DFT results

Calculations on Mo2SSe3 [P2/m] (+3% shear strain between [010] and [001]) with HSE06@PBE yield a calculated smallest direct gap of 1.674 eV.
With PET-OMAD-S (machine-learned potential), we obtain for aluminium tantalate [Cmmm] (+1.8% shear strain between [100] and [001]) a strain-induced change in total energy of 1.215 meV atom⁻¹ and a τ_shear of 2.072 GPa.
As measured, N4WZn3 (Pmn21) has a band gap of 4.0 eV (powder, diffuse reflectance). With HSE06@PBE, we obtain for N4WZn3 [P21] a calculated E_gap of 1.90 eV.
Calculations on CSi7 [P3m1] with GFN1-xTB (tight binding) (remark: without LO-TO splitting) yield a highest-frequency Γ mode without LO–TO splitting of 632 cm-1.